| Crystal | Symmetry | Case | Theory | Calculated E_gap [eV] | measured |
|---|---|---|---|---|---|
| BiPO4 | Cmcm | (001) surface, 7.2 Å film | HSE06@PBE | 5.53 | BiPO4 (P21/c): optical gap 3.8 eV (from a Tauc plot for an indirect gap, at an unstated temperature, by diffuse reflectance, on a powder) |
| beta-PtI2 | P21/c | - | HSE06 | 1.88 | - |
| PbCdS₂ | Pmn2₁, #31 | (100) face, 5.8 Å thick film | PBEsol | 0.75 | - |
| NbTiO₄ | P4/mmm, #123 | - | WC | 0.00 | - |
| delta-AuSn | P6₃/mmc, #194 | (101̄0) face, 15.0 Å thick film | PBEsol+D3(BJ) | 0.00 | bulk AuSn (B8_1, P63/mmc): band gap 0 eV (a metal, no gap) |
| InBi | P4/nmm | (100) surface, 14.7 Å film | revPBE | 0.00 | - |
| ZrCoNiSi₂ | I4̄m2, #119 | - | PBEsol | 0.00 | - |
| AlNb₂ | P6₃/mmc, #194 | (112̄0) face, 7.0 Å thick film | PBEsol | 0.00 | bulk AlNb2 (P42/mnm): band gap 0 eV (a metal, no gap) |
| α-germanium selenide | Pnma, #62 | two-dimensional crystal, 3L | LDA | 0.85 | GeSe (Pnma): band gap 1.26 eV (nanostructure, 4 layers, diffuse reflectance) |
| Al₂AsN | P4/mmm, #123 | - | HSE06 | 0.00 | - |
| tantalum disilicide | I4/mmm, #139 | (101) face, 9.1 Å thick film | LDA | 0.00 | bulk TaSi2 (P6422): band gap 0 eV (a metal, no gap) |
| ZrTaCN | P3m1, #156 | (112̄0) face, 7.9 Å thick film | PBE | 0.00 | - |
| Li2ZrMoO6 | R-3 | (11-20) surface, 7.6 Å film | HSE06@PBE | 3.86 | - |
| La3AlO6 | Cmc21 | - | r²SCAN | 4.74 | - |
| ordered Si₀.₅Ge₀.₅O₂ | P2₁, #4 | (100) face, 13.0 Å thick film | PBE | 1.38 | - |
| strontium magnesium fluoride | Cmc2₁, #36 | (010) face, 22.1 Å thick film | LDA | 6.07 | - |